| formula | space group | system | functional | remark | result | measured |
|---|---|---|---|---|---|---|
| BaSrMg5Ag5 | Pmmm | - | r2SCAN meta-GGA | - | theoretical energy gap 0.00 eV | - |
| yttrium palladium germanide Y₂PdGe | Amm2, No. 38 | - | PBEsol+DMFT | - | theoretical energy gap 0.00 eV | - |
| titanium arsenide Ti₃As | I-4, No. 82 | - | DFT-LDA | - | DOS near E_F (about ±0.4 eV) 0.951 states/eV per atom | - |
| manganese niobium germanide MnNb₂Ge | Ama2, No. 40 | - | DFT (PBEsol) | doubtful | energy of mixing ΔE_mix (reference states: Mn₃Ge and Nb₃Ge, both in space group Pm-3n) -23.87 meV atom⁻¹ | - |
| Y-Sc-Pt-Al compound YScPt₄Al₂ | P-6m2, No. 187 | Ge substitutional on Al (GeAl), 1 out of 8 | PET-OMat-S (machine-learned potential) | - | substitutional energy 0.78 eV | - |
| CuH₆N₂Br | C2/c, No. 15 | Pb substitutional on Cu (PbCu), 1 out of 4 | PBEsol+D3(BJ) | - | net magnetic moment of the simulation cell (spin only) 0.998 μ_B; max. atomic spin moment m_s 0.370 μ_B | - |
| Mg-Fe compound MgFe₂ | P6₃/mmc, No. 194 | (10-10) surface plane, 8.3 Å thin film | WC | - | work function Φ 3.55 eV | - |
| calcium ruthenium oxide CaRuO₃ | P6₃22, No. 182 | In substitutional on Ca (InCa), 1 out of 6 | AM05 | - | DOS near E_F (about ±0.4 eV) 0.553 states/eV per atom | - |
| Y-Pd-In compound Y₃Pd₁₂In | P4/mmm, No. 123 | - | r2SCAN meta-GGA | - | DOS near E_F (about ±0.4 eV) 0.555 states/eV per atom | - |
| L12 MnNi₃ | - | - | DFT-LDA | - | DOS near E_F (about ±0.4 eV) 1.319 states/eV per atom; spin polarisation of the electronic states near the Fermi level 21.43 %; max. atomic spin moment m_s 2.947 μ_B | ordered moment 3.2 μB (for Mn, ordered alloy) |
| magnesium titanium nitride MgTiN₂ | R-3m, No. 166 | (11-20) surface plane, 4.5 Å thin film | HISS | - | E_vac − E_CBM 3.09 eV | - |
| Mg-Y compound Mg₂Y₃ | P4/mmm, No. 123 | (110) surface plane, 10.4 Å thin film | r2SCAN meta-GGA | - | theoretical energy gap 0.00 eV | - |
| TiCl₂I | Cmcm, No. 63 | - | HSE06+D3(BJ) | doubtful: the cell's symmetry or starting geometry may have kept it from a lower structure | theoretical energy gap 0.00 eV | - |
| Ti-Pt-In-Bi compound Ti₂Pt₂InBi | Fdd2, No. 43 | - | r2SCAN meta-GGA | - | theoretical largest spacing between adjacent energy levels near the Fermi level 0.869 eV; theoretical energy gap between occupied and unoccupied states 0.869 eV | - |
| ordered Cd₀.₃₇₅Zn₀.₆₂₅Te | Pmm2, No. 25 | Cl substitutional on Te (ClTe) (site 5 of 6), 1 out of 16 | r2SCAN+D3(BJ)-ATM | - | theoretical largest spacing between adjacent energy levels near the Fermi level 1.276 eV; theoretical energy gap between occupied and unoccupied states 0.000 eV | - |
| scandium sulfide ScS | P6₃/mmc, No. 194 | - | DFT-LDA | - | DOS near E_F (about ±0.4 eV) 0.426 states/eV per atom | - |
| palladium gold tin antimonide Pd₃AuSn₂Sb₆ | R-3, No. 148 | - | DFT (PBEsol) | - | volume 23.1 A^3/atom | - |
| MgPdGa | I4mm | - | MACE-MPA-0 (machine-learned potential) | without LO-TO splitting | highest phonon wavenumber at q = 0 (without LO–TO splitting) 262 1/cm | - |
| TaPtS2Se2 | Cm | sheet, 2 layers | r2SCAN+D3(BJ) | doubtful | work function Φ 4.81 eV | - |
| D022 TaPd3 | I4/mmm | Sn substituting for Pd (site 2 of 2), 1 in 27 | SCAN+rVV10 | doubtful: it includes the strain energy of another functional's geometry | substitutional energy 1.23 eV | - |
| L21 Co₂FeSi | - | - | DFT (PBEsol) | - | lattice parameter a 5.548 Å | a = 5.64 Å (L2_1 Heusler, powder X-ray diffraction) |
| Cu-Sn compound Cu₃Sn | I4/mmm, No. 139 | (100) surface plane, 9.6 Å thin film | MS-PBEl | doubtful: it includes the strain energy of another functional's geometry | E_surf 1.09 J m⁻² | - |
| NbS₂F₂ | P-1, No. 2 | - | r2SCAN+D3(BJ) | doubtful | m_h* (harmonic average over directions) 3.696 m_e | - |
| La-Y-Au compound LaY₄Au₅ | P4/mmm, No. 123 | - | PET-OMat-S (machine-learned potential) | - | volume 24.1 A^3/atom | - |
| La-Cu-Zn compound La₃Cu₂Zn₇ | C2/m, No. 12 | (100) surface plane, 8.8 Å thin film | r2SCAN+SOC | - | DOS near E_F (about ±0.2 eV) 0.688 states/eV per atom | - |
| Ti-Pd-In-Bi compound Ti₂Pd₂InBi | I-42d, No. 122 | (110) surface plane, 4.4 Å thin film | r2SCAN meta-GGA | doubtful: the gap is so narrow that the bands may be crossed or inverted | theoretical E_g (direct) 0.152 eV | - |
| AsP5 | Cm | sheet, 3 layers | DFT-LDA | - | m_h* (harmonic average over directions) 0.298 m_e | - |
| Sr-Sc-In compound Sr₃ScIn₁₂ | P4/mmm, No. 123 | - | DFT-LDA | - | DOS near E_F (about ±0.4 eV) 0.535 states/eV per atom | - |
| In₅AlAs₃Sb₃ | Amm2, No. 38 | S substitutional on As (SAs) (next to 6 In), 1 out of 12 | HSE06 hybrid DFT | - | DOS near E_F (about ±0.4 eV) 0.310 states/eV per atom | - |
| Y-Zn compound Y₅Zn | P4/mmm, No. 123 | - | optPBE-vdW | - | theoretical energy gap 0.00 eV | - |
| thallium iron bromide TlFeBr₄ | Pnna, No. 52 | (001) surface plane, 5.1 Å thin film | HSE06 hybrid DFT | not the ground state | VBM depth below vacuum 7.69 eV | - |
| Na3AuO2 | P42/mnm | (100) surface, 14.5 Å film | DFT (PBEsol) | - | theoretical energy gap 1.51 eV | - |